Computed values

tetragonal barium dioxide (I4/mmm, no. 139), at a pressure of 10 GPa; HSE06@PBE; calculated smallest direct gap: 3.849 eV
zinc selenogallate (I-4, no. 82), in the ZnIn$_{2}$Se$_{4}$ lattice; HSE06@PBE; calculated smallest direct gap: 2.020 eV; vs expt.: unstrained ZnGa2Se4 (defect chalcopyrite, I-4): band gap 2.2 eV (298 K, approximate)
Mg$_{2}$CaSb$_{2}$ (P-3m1, no. 164), at a pressure of 2 GPa; PBEsol; calculated smallest direct gap: 1.394 eV
O3-RhNaO$_{2}$ (R-3m, no. 166); GW (G₀W₀@PBEsol); calculated smallest direct gap: 2.630 eV; vs expt.: band gap 1.8 eV (298 K, UV-vis diffuse reflectance)
smithsonite (zinc(II) carbonate) (R-3c, no. 167); PBE; calculated smallest direct gap: 4.534 eV
AlScN$_{2}$ (P3m1, no. 156); GW (G₀W₀@PBEsol); calculated smallest direct gap: 4.569 eV
B2NP (P-4m2); GW (G₀W₀@LDA); calculated smallest direct gap: 1.609 eV
3C-SiC (F-43m), +1.8% shear strain between [001] and [110]; PBE0; calculated smallest direct gap: 6.366 eV; vs expt.: unstrained SiC (cubic, F-43m): smallest direct gap 6.0 eV (300 K)